Calculated properties

| Formula | Symmetry | System | Method | Remark | Total magnetic moment per atom [μB per atom] | experiment |
|---|---|---|---|---|---|---|
| SrCuCrS3 | Cmcm | FM configuration | DFT-PBEsol | - | 0.50 | - |
| Rh5Co | P4/mmm | -3% [001] uniaxial strain, lateral dimensions fixed | DFT-r2SCAN | - | 0.00 | - |
| Co2Pt4AuPd | P4mm | - | MS1 | - | 0.68 | - |
| Eu2H3I | P-3m1 | - | DFT-r2SCAN | - | 2.33 | - |
| Mn2FeAl | Fm-3m | - | DFT-r2SCAN | not the ground state | 2.07 | - |
| GdKSe2 | R-3m | - | PBEsol+SOC | - | 1.74 | - |
| CoPtPdCu | P4mm | spins 120° spiral | rev-vdW-DF2 | - | 0.00 | - |
| U2OsC2 | I4/mmm | - | DFT-PBEsol | - | 0.02 | - |
| CsRb2RhO4 | I-4m2 | -3% uniaxial strain along [001], other dimensions held | DFT-r2SCAN | - | 0.25 | - |
| FeAlO4 | I4_1md | - | HSE12s | - | 0.00 | - |
| LuY2Fe9 | R-3m | - | DFT-r2SCAN | - | 1.54 | - |
| Fe5GaIn2 | P4/mmm | at 5 GPa | DFT-PBEsol | - | 1.27 | - |
| MnB2 | P6/mmm | +2.4% [0001] uniaxial strain | DFT-PBEsol | - | 0.00 | unstrained MnB2 (P6/mmm): saturation moment per atom = 0.19 μB (per Mn atom, corrected for Mn3B4 impurity) |
| Fe3Pt4In | Pmmm | on the lattice of Fe3Pt4Al | HISS | - | 1.34 | - |
| TiCo4Cu3 | I4/mmm | under 9 GPa pressure | DFT-r2SCAN | doubtful | 0.71 | - |
| Co4Pd3Ni3 | P3m1 | -2% [11-20] uniaxial strain | BEEF-vdW | - | 0.97 | - |
| LaCrCl2F4 | I4/mmm | +2% equibiaxial strain in (001), other strain components zero | DFT-PBEsol | - | 0.38 | - |
| Co4PdCu | P-6 | +1.6% uniaxial strain along [11-20] | DFT-r2SCAN | - | 1.28 | - |
| CoAl2SeO8 | Cmmm | - | LAK | - | 0.08 | - |
| CoFeBi2O8 | Cmmm | at 3 GPa | DFT-r2SCAN | - | 0.39 | - |
| XA-type Fe2CoSi | - | (001)-plane biaxial strain: +3% | DFT-PBEsol | - | 1.23 | unstrained Fe2CoSi (F-43m): saturation moment per atom = 1.22 μB (polycrystal, 5 K, SQUID magnetometry at 5 T) |
| TiCo | Pm-3m | (110)-plane biaxial strain: +2% | BEEF-vdW | - | 0.45 | - |
| CaRuO4 | I4_1/amd | (001)-plane biaxial strain: -2% | DFT-r2SCAN | - | 0.00 | - |
| beta-O | R-3m | - | Hartree-Fock | - | 1.00 | - |
| FeNi9Zn2 | P4/mmm | - | DFT-r2SCAN | - | 0.64 | - |
| Li3MgCr2Pd18 | I4mm | - | DFT-PBEsol | not the ground state | 0.24 | - |
| V2Bi5O12 | C2/m | FM state | DFT-r2SCAN | - | 0.05 | - |
| MgRuO4 | I4_1/amd | - | DFT-PBEsol | - | 0.00 | - |
| Cs2KVI6 | Fm-3m | - | TM | - | 0.20 | - |
| FePtGa2 | P4/mmm | in the unit cell of FeNiGa2 | DFT-PBEsol | - | 0.00 | - |
| Fe2CoNi9 | P4/mmm | - | SCAN+rVV10 | - | 1.21 | - |
| LaRh2O6 | P-31m | (10-10)-plane biaxial strain: +2.4% | DFT-HSE06 | - | 0.33 | - |